First-principles data

With GGA-PBEsol, we obtain for orthorhombic SrCaCo4Ga4 [#22] a formation enthalpy of -0.24 eV per atom.

With r²SCAN, we obtain for trigonal PdPtGe [#156] a formation enthalpy of -0.43 eV per atom.

With r²SCAN, we obtain for trigonal BaNiO2 [#152] a formation enthalpy of -1.94 eV per atom.

Calculations on Zr3C2N [P-3m1] with MACE-MPA-0 (machine-learned potential) yield a formation enthalpy of -1.21 eV per atom.

With PET-OMat-S (machine-learned potential), we obtain for GeP [R-3m] (remark: doubtful: it includes the strain energy of another functional's geometry) a formation enthalpy of 0.00 eV per atom. In the lab, GeP (C2/m) shows a formation enthalpy of -25.12 kJ/mol, or -0.1302 eV/atom (298 K, dissociation pressure).

With GGA-PBEsol, we obtain for BaCuBi [I41md] a formation enthalpy of -0.52 eV per atom.

Calculations on tetragonal Sr2CuO2ClBr [#107] with HSE (remark: doubtful: it includes the strain energy of another functional's geometry) yield a formation enthalpy of -2.07 eV per atom.

With PET-MAD-S 1.6 (machine-learned potential), we obtain for tetragonal LaZrAs [#129] a formation enthalpy of -1.15 eV per atom.